crystal	symmetry	system	theory	remark	result	expt.
PtCu3	Pm-3m	Pb substituting for Pt, 12.5% Pb	GGA-PBE	-	a 3.755 Å; ⟨d_NN⟩ (dopant site, 12-fold coordination) 2.732 Å; ΔV/V (per-atom volumes) 2.062 %	-
Li2BrCl	Imma	point defect S_Br (site 1 of 2), substitution level 1/8	GGA-PBEsol	-	a 7.374 Å; lattice constant b 10.48 Å; lattice parameter c 7.469 Å; ⟨d_NN⟩ (dopant site, 6-fold coordination) 2.607 Å; ΔV/V (per-atom volumes) -0.852 %	-
TaNb2CN2	P-6m2	-	GGA-PBEsol	-	a 2.962 Å; lattice parameter c 8.564 Å	-
indium gallium aluminum nitride (InGaAl2N4)	Pm	point defect Ge_Al (site 2 of 2), 12.5% Ge doping	GGA-PBEsol	-	a 5.278 Å; lattice constant b 3.225 Å; lattice parameter c 5.631 Å; ⟨d_NN⟩ (dopant site, 4-fold coordination) 1.912 Å; ΔV/V (per-atom volumes) 1.329 %	-
tungsten molybdenum silicide (W2MoSi6)	C222	-	GGA-PBEsol	-	a 4.576 Å; lattice constant b 7.933 Å; lattice parameter c 6.593 Å; mass density 8.771 g/cc; average nearest-neighbor distance ⟨d_NN⟩ 2.556 Å; minimum nearest-neighbour distance 2.550 Å	-
Sn3ZnO4	Pmm2	Cl substituting for O (next to 2 Zn), 1 in 16	PBE+D3(BJ)	-	a 3.835 Å; lattice constant b 7.710 Å; lattice parameter c 4.956 Å; ⟨d_NN⟩ (dopant site, 2-fold coordination) 2.343 Å; ΔV/V (per-atom volumes) 5.161 %	-
Sb2Se3 (antimony selenide)	Pnma	point defect Ti_Sb (6-fold site), 6.25% Ti doping	PBE+D3(BJ)	-	a 11.54 Å; lattice constant b 3.991 Å; lattice parameter c 11.12 Å; ⟨d_NN⟩ (dopant site, 6-fold coordination) 2.684 Å; ΔV/V (per-atom volumes) -2.836 %	-
orthorhombic Ag3Sn	-	point defect Zn_Ag (site 1 of 2), 8.33% Zn doping	GGA-PBEsol	-	a 4.753 Å; lattice constant b 5.903 Å; lattice parameter c 5.157 Å; ⟨d_NN⟩ (dopant site, 12-fold coordination) 2.938 Å; ΔV/V (per-atom volumes) -0.422 %	-
GeSi4	C2/m	-	GGA-PBEsol	-	a 6.710 Å; lattice constant b 3.876 Å; lattice parameter c 15.94 Å	-
manganese nickel fluoride (MnNi3F8)	P2/m	-	GGA-PBEsol	-	a 4.684 Å; lattice constant b 3.090 Å; lattice parameter c 9.364 Å	-
ZnSnO3	C2/m	-	GGA-PBE	-	a 11.42 Å; lattice constant b 3.256 Å; lattice parameter c 8.430 Å; mass density 5.414 g/cc; average nearest-neighbor distance ⟨d_NN⟩ 2.007 Å; conventional-cell β 114.7 degrees	-
tetragonal BaFe2As2	I4/mmm	-	GGA-PBE	doubtful	a 3.963 Å; lattice parameter c 12.59 Å; mass density 6.700 g/cc; average nearest-neighbor distance ⟨d_NN⟩ 2.538 Å; minimum nearest-neighbour distance 2.321 Å	a = 3.961, c = 13.02 Å (293 K, diffraction)
rock-salt titanium nitride	-	point defect Cl_N, substitution level 1/16	GGA-PBE	-	a 4.308 Å; ⟨d_NN⟩ (dopant site, 6-fold coordination) 2.396 Å; ΔV/V (per-atom volumes) 4.211 %	-
tungsten molybdenum silicide (WMo2Si6)	C222	point defect Al_Si (next to 2 Mo, 5 Si and 3 W), 16.7% Al doping	GGA-PBE	-	a 4.684 Å; lattice constant b 8.094 Å; lattice parameter c 6.567 Å; ⟨d_NN⟩ (dopant site, 10-fold coordination) 2.659 Å; ΔV/V (per-atom volumes) 1.948 %	-
t-lanthanum vanadate	-	point defect Zr_V, substitution level 1/6	GGA-PBE	-	a 7.535 Å; lattice parameter c 6.680 Å; ⟨d_NN⟩ (dopant site, 4-fold coordination) 1.962 Å; ΔV/V (per-atom volumes) 2.196 %	-
intermetallic PtHgSn	F-43m	-	GGA-PBEsol	-	a 6.395 Å	-